Calculated properties

Q: What does DFT-PBEsol give for Pu2O2S (P-3m1) (+1.6% uniaxial strain along [0001])?
A: The atomic volume is 16.6 Å3/atom.
Experimentally, unstrained Pu2O2S (P-3m1) has a volume of 18.13 Å³/atom (diffraction).